According to DFT-r2SCAN, RbNbF3 (No. 221) has a total magnetic moment per atom of 0.00 μ_B/atom.
At the DFT-r2SCAN level, AgPb2(PO4)2 (No. 2) shows a total magnetic moment per atom of 0.00 μ_B/atom.
At the DFT-r2SCAN level, Pd6GeSbP (No. 174) shows a total magnetic moment per atom of 0.00 μ_B/atom.
At the r²SCAN+rVV10 level, IrTeBr (No. 164) shows a total magnetic moment per atom of 0.00 μ_B/atom.
At the DFT-r2SCAN level, Ta2VSiC (No. 63) shows a total magnetic moment per atom of 0.00 μ_B/atom.
At the DFT-PBE level, UNSe (P4/nmm) shows a total magnetic moment per atom of 0.33 μ_B/atom.
According to DFT-r2SCAN, PbLa2S4 (No. 122) has a total magnetic moment per atom of 0.00 μ_B/atom.
At the DFT-PBEsol level, CoRh (No. 59) shows a total magnetic moment per atom of 1.02 μ_B/atom.
At the DFT-r2SCAN level, Cu2CdHfTe4 (No. 111) shows a total magnetic moment per atom of 0.00 μ_B/atom.
According to r²SCAN+U, Ba2NiOsO6 (Fm-3m) has a total magnetic moment per atom of 0.40 μ_B/atom. As measured, Ba2NiOsO6 (P-3m1) has a saturation moment per atom of 0.071 μB (powder, 5 K, SQUID isothermal magnetization).
At the DFT-r2SCAN level, AgIr(PO4)2 (No. 12) shows a total magnetic moment per atom of 0.00 μ_B/atom.
According to DFT-r2SCAN, Sr2Pb2GdCu3O8 (P4/mmm) has a total magnetic moment per atom of 0.00 μ_B/atom.
According to r²SCAN+U, Li4Cr3F12 (No. 5) (remark: the magnetic order is undecided) has a total magnetic moment per atom of 0.53 μ_B/atom.
At the DFT-PBE level, CsSrInSe3 (No. 63) shows a total magnetic moment per atom of 0.00 μ_B/atom.
According to DFT-r2SCAN, cubic perovskite AgMgF3 has a total magnetic moment per atom of 0.00 μ_B/atom.
At the r²SCANh level, K2NaAlH6 (No. 225) shows a total magnetic moment per atom of 0.00 μ_B/atom.
According to DFT-r2SCAN, GdPt3B2 (No. 191) has a total magnetic moment per atom of 1.25 μ_B/atom.
At the DFT-r2SCAN level, Sr2FeRuO4 (I4/mmm) shows a total magnetic moment per atom of 0.00 μ_B/atom.
At the DFT-PBE level, K3SiF7 (No. 148) shows a total magnetic moment per atom of 0.00 μ_B/atom.
According to DFT-PBE, L10 TiGa has a total magnetic moment per atom of 0.00 μ_B/atom.
According to DFT-r2SCAN, Sc6WGe (No. 38) has a total magnetic moment per atom of 0.00 μ_B/atom.
According to DFT-r2SCAN, ZnFe2TcO6 (No. 155) has a total magnetic moment per atom of 0.00 μ_B/atom.
According to DFT-r2SCAN, hexagonal ε-NbN has a total magnetic moment per atom of 0.00 μ_B/atom.
According to DFT-PBE, Pd2VGa (I4/mmm) has a total magnetic moment per atom of 0.00 μ_B/atom.